{"formula": "litharge (PbO)", "xc": "PBE+D3(BJ)", "calculated minimum vertical band gap [eV]": 2.150, "expt.": "smallest direct gap = 2.84 eV (300 K, optical absorption)"}
{"formula": "open-framework Si (Si24)", "sg": "Cmcm", "case": "at 2 GPa", "xc": "DFT (PBE)", "volume per atom [Å3/atom]": 21.5, "expt.": "Si (Fd-3m) at ambient pressure: volume = 20.02 Å³/atom (298 K, diffraction)"}
{"formula": "SnSiGe2", "sg": "#156", "case": "biaxial ε∥ = +0.75%, (0001) plane", "xc": "DFT (PBEsol)", "εzz (z normal to the (0001) plane) [%]": -0.241}
{"formula": "TlAlPAs", "sg": "#160", "xc": "DFT (PBE)", "volume per atom [Å3/atom]": 25.7}
{"formula": "Ca3Mn2O7", "sg": "#63", "case": "uniaxial ε_[001] = -3.6%, ε⊥ = 0", "xc": "DFT (PBE)", "mean nearest-neighbour distance [Å]": 1.989, "minimum first-shell coordination distance d_min of Ca [Å]": 2.280, "longest Ca–X distance (X = first-shell neighbor) [Å]": 2.686}
{"formula": "SbAsTa2O8", "sg": "#1", "xc": "DFT (PBEsol)", "calculated band gap [eV]": 2.35}
{"formula": "Ga5As4Sb", "sg": "#160", "case": "uniaxial [0001] strain of +2.4%", "xc": "r2SCAN meta-GGA", "total energy per atom referenced to zero strain [meV per atom]": 5.034, "uniaxial stress (+ tensile, − compressive) [GPa]": 2.943}
{"formula": "BaSnP2O8", "sg": "#12", "xc": "DFT (PBE)", "lowest q = 0 optical phonon frequency ν_opt (minus sign if imaginary) [cm^-1]": 37.50, "⟨ε∞⟩": 2.929, "mean long-wavelength refractive index": 1.712}
{"formula": "Li2Ag4O3", "sg": "#164", "xc": "DFT (PBEsol)", "volume per atom [Å3/atom]": 12.5}
{"formula": "SnSiO4", "sg": "#65", "case": "biaxial ε∥ = -2%, (001) plane", "xc": "rigid-ion Morse (force field)", "total energy per atom referenced to zero strain [meV per atom]": 12.83, "average in-plane normal stress (+ tensile, − compressive) [GPa]": -10.42}
{"formula": "InSbSe2Te", "sg": "#160", "xc": "PET-OMat-S+D3(BJ) (machine-learned potential)", "lowest q = 0 optical phonon frequency ν_opt (minus sign if imaginary) [cm^-1]": 53.14}
{"formula": "Ga2LuAlO6", "sg": "#146", "case": "uniaxial [0001] strain of +1%", "xc": "DFT (PBE)", "average lateral strain [%]": -0.188}
{"formula": "Ba3HfO5", "sg": "#140", "xc": "SevenNet-0 (machine-learned potential)", "lowest q = 0 optical phonon frequency ν_opt (minus sign if imaginary) [cm^-1]": -101.2}
{"formula": "PbSi", "sg": "#119", "xc": "rSCAN", "volume per atom [Å3/atom]": 24.2}
{"formula": "Y6AlN7", "sg": "#12", "xc": "DFT (PBE)", "volume per atom [Å3/atom]": 14.0}
{"formula": "Mo4SSeTe6", "sg": "Pm", "case": "-1.5% uniaxial strain along [010]", "xc": "r2SCAN meta-GGA", "hole eff. mass (directional harmonic avg.) [m_0]": 2.320}
{"formula": "In3GaTe4", "sg": "P3m1", "xc": "PBE+D3(BJ)", "lowest q = 0 optical phonon frequency ν_opt (minus sign if imaginary) [cm^-1]": 19.90}
{"formula": "Mg2ZnO3", "sg": "P-6m2", "case": "+2.4% uniaxial strain along [1-100]", "xc": "rigid-ion Morse (force field)", "volume per atom [Å3/atom]": 11.1}
{"formula": "SrMnPb2", "sg": "#139", "xc": "DFT (PBE)", "remark": "not the ground state", "magnetic moment per atom [Bohr magnetons per atom]": 0.93}
{"formula": "InGaN2", "sg": "#8", "case": "uniaxial [010] strain of +1%", "xc": "DFT (PBE)", "longest Ga–X distance (X = first-shell neighbor) [Å]": 2.039, "average lateral strain [%]": -0.258}
{"formula": "Pb2HfTiO6", "sg": "#99", "xc": "DFT (PBE)", "hole eff. mass (directional harmonic avg.) [m_0]": 0.520}
{"formula": "CaPd2Ge2", "sg": "I4/mmm", "case": "+3% biaxial strain in the (001) plane", "xc": "SCAN", "electronic DOS in a window of about ±0.2 eV centered on the Fermi energy [states/eV per atom]": 0.499}
{"formula": "Sc2H3P3O9", "sg": "#176", "xc": "r2SCAN meta-GGA", "volume per atom [Å3/atom]": 13.8, "expt.": "volume = 13.52 Å³/atom (293 K, diffraction)"}
{"formula": "HfTiO4", "sg": "P4/nbm", "case": "started as Pban", "xc": "DFT (PBEsol)", "density ρ [g/cm³]": 7.806, "mean nearest-neighbour distance [Å]": 1.915, "lattice constant a [Å]": 5.042, "unit cell dimension c [Å]": 4.858, "shortest distance between titanium and a neighbouring atom [Å]": 1.862, "expt.": "HfTiO4 (Pbcn): density = 7.21 g/cm³"}